DFT results

| formula | symmetry | system | method | remark | computed minimum direct band gap [eV] | observed |
|---|---|---|---|---|---|---|
| InGaAlN3 | P21 | (001) surface, 14.7 Å film | rVV10 | - | 1.545 | - |
| orthorhombic tridymite (silicon dioxide) | C222_1 | - | WC | - | 6.241 | SiO2 (P42/mnm): optical gap 8.75 eV (single crystal, 290 K, optical absorption threshold) |
| BiSbTe3 | C2/m | - | optB86b-vdW | doubtful: the gap is so narrow that the bands may be crossed or inverted | 0.025 | - |
| LaOS | Cmce | (1 1 0) slab, slab thickness = 5.4 Å | r2SCAN | - | 2.536 | - |
| orthorhombic germanium monosulfide | Pnma | 2D form, number of layers: 4 | HSE06@PBE | - | 1.954 | bulk GeS (Pnma): smallest direct gap 1.6 eV (single crystal, room-temperature absorption) |
| ordered Si0.75Ge0.25 | Imm2 | (0 1 0) slab, 19.3 Å thick hydrogen-passivated film | PBE | - | 0.584 | - |
| chalcopyrite silver thiogallate | - | (1 1 0) slab, slab thickness = 8.2 Å | rev-vdW-DF2 | - | 1.589 | bulk AgGaS2 (chalcopyrite, I-42d): band gap 2.64 eV (298 K, direct) |
| GaN2OP | Cm | - | PBE0@PBE | - | 6.386 | - |